Computed values

According to DFT (r2SCAN), ZnGa4As4S (Imm2) has a magnetic moment of 0.00 Bohr magnetons per atom.
According to DFT (r2SCAN), AgInSe2O8 (C2/m, no. 12) has a mean atomic volume of 14.6 A^3/atom.
At the r2SCAN+rVV10 level, Dy2Ge6Se9 (P-31m, no. 162) shows an E_form of -0.72 eV atom⁻¹.
According to r2SCAN+rVV10, BNH2 (Pmma) has a mean atomic volume of 8.6 A^3/atom. Measurements on BNH2 (P43212) find a volume of 10.14 Å³/atom (diffraction).
According to r2SCAN+U, Cu3AgNa2O6 (C2/m, no. 12) (temperature: 300) has a largest eigenvalue of κ_lat (r2SCAN+U, phonon BTE, T = 300 K) of 25.30 W/(m·K), an orientation-averaged κph at room temperature with all elements monoisotopic (Boltzmann transport, r2SCAN with a Hubbard U correction) of 10.12 W/(m·K), a r2SCAN+U BTE 4ph share of heat-carrying phonon scattering at room temperature of 16.0 %, a r2SCAN+U BTE phonon MFP at 50% thermal conductivity accumulation at room temperature of 13.8 nm, a κL along a at room temperature (BTE, r2SCAN+U) of 2.41 W/(m·K) and a lattice contribution to the thermal conductivity along b at room temperature (Peierls–Boltzmann equation, r2SCAN with a Hubbard U correction) of 25.30 W/(m·K).
According to r2SCANh, AcN (Fm-3m) has a calculated bandgap of 0.57 eV.
At the DFT (r2SCAN) level, karelianite (V2O3) shows a shear modulus of 92 GPa and an elastic modulus (E) of 239 GPa. As measured, V2O3 (R-3c) has a shear modulus of 80.18 GPa (α-Al2O3 type (trigonal), single crystal, 273 K, Hill average, ultrasonic pulse).
According to r2SCAN+U, Ta7Cu3O19 (C2, no. 5) has a magnetic moment of 0.00 Bohr magnetons per atom.
At the DFT (r2SCAN) level, AlCu4Si (C2/m, no. 12) shows an E_form of -0.09 eV atom⁻¹.
At the hybrid DFT (HSE06) level, PbFCl-type LaSF shows a κph at room temperature along the most thermally conductive direction, from the BTE at the HSE06 level of 4.19 W/(m·K).
According to r2SCANh, AuAgK2S2 (P2_1/c, no. 14) (remark: without LO-TO splitting) has a highest Γ-point phonon frequency of 340 1/cm.
At the DFT (r2SCAN) level, Ag10PdTiLi2B4 (P3m1, no. 156) shows an E_form of -0.23 eV atom⁻¹.